DFT results

Calculations on T-phase silver metaniobate with LDA (remark: doubtful: it includes the strain energy of another functional's geometry) yield a formation energy from the elements of -2.16 eV atom⁻¹.

With PBE, we obtain for Pb6SSe5 (space group P2/m) a formation energy from the elements of -0.56 eV atom⁻¹.

Calculations on yttrium monotelluride (YTe) (space group F-43m) with r2SCAN yield a formation energy from the elements of -1.11 eV atom⁻¹.

Calculations on NbLiP3O10H (space group C2) with r2SCAN (remark: doubtful: it includes the strain energy of another functional's geometry) yield a formation energy from the elements of -2.10 eV atom⁻¹.

With LDA, we obtain for Ta2Hf3Se8Te2 (space group P3m1) (remark: doubtful: it includes the strain energy of another functional's geometry) a formation energy from the elements of -0.98 eV atom⁻¹.

With PET-OMat-S (machine-learned potential), we obtain for MnCrB8 (space group P2/m) a formation energy from the elements of -0.28 eV atom⁻¹.

With r2SCAN, we obtain for rhombohedral potassium metaniobate (space group R3m) a formation energy from the elements of -2.83 eV atom⁻¹. Experimentally, KNbO3 (orthorhombic perovskite, Amm2) has a formation enthalpy of -1336 kJ/mol, or -2.769 eV/atom (powder, 298 K, oxide melt solution calorimetry with thermochemical cycle).

Calculations on Cu12CoLa (space group Fm-3c) with PBE yield a formation energy from the elements of -0.07 eV atom⁻¹.

Calculations on NiCdO2 (space group R-3m) with PBE yield a formation energy from the elements of -0.75 eV atom⁻¹.

Calculations on CoWSi (space group P3112) with LDA yield a formation energy from the elements of -0.15 eV atom⁻¹.

Calculations on Zr2PbCaS6 (space group Pmm2) with r2SCAN (remark: doubtful: it relaxed to a cell whose proportions differ from the given one's by over 8%) yield a formation energy from the elements of -1.56 eV atom⁻¹.

With MACE-MPA-0 (machine-learned potential), we obtain for ordered PtS1.4Se0.6 (space group P3m1) (P3m1 order with 10% unlike pairs) (remark: doubtful: it includes the strain energy of another functional's geometry) a formation energy from the elements of -0.32 eV atom⁻¹.